DFT results

Task: estimate the PET-MAD-S 1.6 (machine-learned potential) result for galena (PbS) (Fm-3m) (+3.6% shear strain between [001] and [110]) (remark: without LO-TO splitting).
Answer: highest phonon wavenumber at q = 0 (without LO–TO splitting) 81 cm^-1
In the lab, unstrained PbS (Fm-3m) shows a highest zone-centre phonon of 65.04 cm⁻¹ (300 K, zone-centre TO phonon).

Q: What does CHGNet 0.3.0 (machine-learned potential) give for SnSiO4 (Cmmm) (on the lattice of SnGeO4) (remark: without LO-TO splitting)?
A: The highest phonon wavenumber at q = 0 (without LO–TO splitting) is 737 cm^-1.

Q: What does r2SCAN give for L10 FePd (remark: without LO-TO splitting)?
A: The highest phonon wavenumber at q = 0 (without LO–TO splitting) is 248 cm^-1.

Q: What does r2SCAN give for a 2D slab of Sc2Se2Te (remark: without LO-TO splitting)?
A: The highest phonon wavenumber at q = 0 (without LO–TO splitting) is 275 cm^-1.

Q: What does PET-MAD-S 1.6 (machine-learned potential) give for MoO3 (Pm-3m) (remark: without LO-TO splitting)?
A: The highest phonon wavenumber at q = 0 (without LO–TO splitting) is 526 cm^-1.
Measurements on MoO3 (α, orthorhombic, Pnma) find a highest zone-centre phonon of 995 cm⁻¹ (powder, Raman-active modes only, Raman scattering).

Task: estimate the PBE result for L12 Au3Cu (remark: without LO-TO splitting).
Answer: highest phonon wavenumber at q = 0 (without LO–TO splitting) 151 cm^-1

Q: What does PET-MAD-S 1.6 (machine-learned potential) give for TiMoCN (R3m) (remark: without LO-TO splitting)?
A: The highest phonon wavenumber at q = 0 (without LO–TO splitting) is 658 cm^-1.

Task: estimate the PET-OMat-S (machine-learned potential) result for TaNbRh6 (P4/mmm) (remark: without LO-TO splitting).
Answer: highest phonon wavenumber at q = 0 (without LO–TO splitting) 214 cm^-1

Task: estimate the PBEsol result for SnGe3O8 (P2) (+2% uniaxial strain along [001]) (remark: without LO-TO splitting).
Answer: highest phonon wavenumber at q = 0 (without LO–TO splitting) 761 cm^-1

Task: estimate the r2SCAN result for Nb4GeC3 (P-43m) (remark: without LO-TO splitting).
Answer: highest phonon wavenumber at q = 0 (without LO–TO splitting) 621 cm^-1

Q: What does PET-OMat-S (machine-learned potential) give for TiW2CN2 (Amm2) (remark: without LO-TO splitting)?
A: The highest phonon wavenumber at q = 0 (without LO–TO splitting) is 667 cm^-1.

Task: estimate the LDA result for zinc-blende GaP (F-43m) (remark: without LO-TO splitting).
Answer: highest phonon wavenumber at q = 0 (without LO–TO splitting) 365 cm^-1
Experimentally, it has a highest zone-centre phonon of 367 cm⁻¹ (zinc blende, Raman spectroscopy).

Q: What does PBEsol give for CoFe (Pm-3m) (at 6 GPa) (remark: without LO-TO splitting)?
A: The highest phonon wavenumber at q = 0 (without LO–TO splitting) is 269 cm^-1.

Q: What does PET-MAD-S 1.6+D3(BJ) (machine-learned potential) give for HfZr3O8 (Pmm2) (+1.6% biaxial strain in the (100) plane) (remark: without LO-TO splitting)?
A: The highest phonon wavenumber at q = 0 (without LO–TO splitting) is 694 cm^-1.

Q: What does LDA give for CdHgTe2 (P3m1) (remark: without LO-TO splitting)?
A: The highest phonon wavenumber at q = 0 (without LO–TO splitting) is 151 cm^-1.

Task: estimate the PBE result for SnGe2Si2 (R3m) (remark: without LO-TO splitting).
Answer: highest phonon wavenumber at q = 0 (without LO–TO splitting) 370 cm^-1

Q: What does PBE+D3(BJ) give for HfSSe (C2/m) (remark: without LO-TO splitting)?
A: The highest phonon wavenumber at q = 0 (without LO–TO splitting) is 309 cm^-1.

Task: estimate the LDA result for Zn2SeTe (P3m1) (remark: without LO-TO splitting).
Answer: highest phonon wavenumber at q = 0 (without LO–TO splitting) 223 cm^-1

Task: estimate the r2SCAN result for breithauptite (NiSb) (P63/mmc) (+2% uniaxial strain along [0001], other dimensions held) (remark: without LO-TO splitting).
Answer: highest phonon wavenumber at q = 0 (without LO–TO splitting) 233 cm^-1

Task: estimate the MACE-MPA-0 (machine-learned potential) result for Rb2LiLuCl6 (R-3m) (remark: without LO-TO splitting).
Answer: highest phonon wavenumber at q = 0 (without LO–TO splitting) 325 cm^-1

Task: estimate the MACE-MPA-0+D3(BJ) (machine-learned potential) result for rutile SnO2 (P42/mnm) (remark: without LO-TO splitting).
Answer: highest phonon wavenumber at q = 0 (without LO–TO splitting) 727 cm^-1
In the lab, it shows a highest zone-centre phonon of 776 cm⁻¹ (rutile, B2g Raman).

Q: What does PBE give for Tl3ClBr2 (P-6m2) (+2.4% biaxial strain in the (0001) plane, other dimensions held) (remark: without LO-TO splitting)?
A: The highest phonon wavenumber at q = 0 (without LO–TO splitting) is 123 cm^-1.

Q: What does PET-OMAD-S (machine-learned potential) give for Pb4C3Ge (P-4m2) (remark: without LO-TO splitting)?
A: The highest phonon wavenumber at q = 0 (without LO–TO splitting) is 489 cm^-1.

Task: estimate the PBEsol result for fluorite-type SrCl2 (Fm-3m) (+1% biaxial strain in the (001) plane) (remark: without LO-TO splitting).
Answer: highest phonon wavenumber at q = 0 (without LO–TO splitting) 182 cm^-1